Computed values

At the EAM (force field) level, D022 TaPd3 in I4/mmm (-0.5% biaxial strain in the (110) plane) shows an atomic volume of 15.6 Å^3/atom. In experiments on unstrained TaPd3 (I4/mmm), the volume is 15.01 Å³/atom (diffraction).
At the PET-MAD-S 1.6+D3(BJ) (machine-learned potential) level, C₅₂H₄₆O₄ in No. 2 (at 4 GPa) shows an atomic volume of 7.7 Å^3/atom. In experiments on C52H46O4 (P-1) at ambient pressure, the volume is 9.51 Å³/atom (100 K, diffraction).